palmierite (K2PbS2O8): theory against experiment

Lattice constant a
- calculated, HSE06 hybrid DFT: 5.544 Å
- lab: 5.476 Å (diffraction)
- lab: 5.5 Å (trigonal)

Volume
- calculated, r²SCAN+rVV10: 13.62 Å³/atom
- calculated, MACE-MPA-0 (machine-learned potential): 15.06 Å³/atom
- calculated, r2SCAN meta-GGA: 13.97 Å³/atom
- calculated, DFT (PBE): 14.88 Å³/atom
- calculated, DFT-LDA: 12.95 Å³/atom
- calculated, HSE06 hybrid DFT: 14.38 Å³/atom
- calculated, DFT (PBEsol): 13.93 Å³/atom
- lab: 13.72 Å³/atom (diffraction)
- lab: 14.00 Å³/atom (diffraction)

Lattice constant c
- calculated, HSE06 hybrid DFT: 21.06 Å
- lab: 20.71 Å (palmierite)

Density
- calculated, HSE06 hybrid DFT: 4.24 g/cm³
- calculated, DFT (PBE): 4.1 g/cm³
- calculated, r2SCAN meta-GGA: 4.37 g/cm³
- lab: 4.33 g/cm³ (palmierite)
- lab: 4.36 g/cm³ (trigonal, powder, calculated from lattice parameters, X-ray)